First-principles data

| Formula | Space group | System | Functional | Result | measured |
|---|---|---|---|---|---|
| LiAlO2 | P4/nmm | - | DFT-r2SCAN | density 2.68 g/cc; decomposition energy (negative if stable) 140 meV/atom; cohesion energy 5.54 eV/atom | LiAlO2 (γ-NaAlO2 type, P41212): density 2.56 g/cm³ |
| thorium diantimonide (ThSb₂) | I4/mmm | - | r2SCAN+rVV10 | mean atomic volume 29.4 Å3/atom | ThSb2 (P4/nmm): volume 28.97 Å³/atom (diffraction) |
| Zr3Ga | I-4 | - | r2SCAN, from the Fermi surface | mean plasma frequency 1.49 eV | - |
| Li₃Ge₄Cl₁₁ | P1̄ | - | r2SCAN+D4 | density 2.68 g/cc; decomposition energy (negative if stable) 52 meV/atom | - |
| Li₂SrNF | Cmcm | - | r2SCAN+rVV10 | static k value 9.6 | - |
| Li₂Ti₂CO₂ | R3̄m | - | r2SCAN+rVV10 | ΔH_f -2.00 eV/atom | - |
| LiPtH2 | P4/mmm | - | DFT-r2SCAN | ΔH_f -0.43 eV/atom | - |
| LiMnS2 | Pnnm | - | DFT-r2SCAN | ΔH_f -1.17 eV/atom | - |
| Li₂AgBiSe₃ | Cc | - | DFT-HSE06 | calculated E_gap 2.34 eV | - |
| Ca₄Bi₃Sb | Pm3̄m | wavelength: 550, thickness: 10 | r2SCAN, for the best-conducting or the mean polarisation | first plasmon energy E_p (best-conducting or mean polarisation) 2.17 eV | - |
| BaHgPF | P4/nmm | - | DFT-HSE06 | calculated E_gap 0.34 eV | - |
| SnMoO₄ | P2₁3 | - | DFT-HSE06 | calculated E_gap 3.83 eV | - |
| Li₂ThCl₆ | P3̄1m | gap: HSE06, wavelength: 589, thickness: 500 | r2SCAN+rVV10 with independent particles and HSE06's gap, at 589 nm | sub-direct-gap refractive index n(589 nm) 1.80; birefringence at 589 nm (if below the direct band gap) 0.002 | - |
| Bi₂Sb₂Se₃ | R3̄m | temperature: 300 | scattering in proportion to the density of states in r2SCAN with spin-orbit coupling | S (undoped, T = 300 K, τ⁻¹ ∝ DOS) -28 μV/K | - |
| Ca2Rh3Ga | R-3m | - | linear response in PBEsol | total EPC strength 0.37 | - |
| barium hexaselenohypodiphosphate (Ba₂P₂Se₆) | P2₁/c | - | r2SCAN+rVV10 | dn_avg/dP 56.84 10⁻³ per GPa; maximum stress-optic coefficient 39.63 per TPa; maximum acousto-optic figure of merit M_2 for longitudinal waves 152.6 10⁻¹⁵ s³/kg; largest Brillouin scattering figure of merit n⁷p²/ρv 2418.5 10⁻⁹ m² s/kg | - |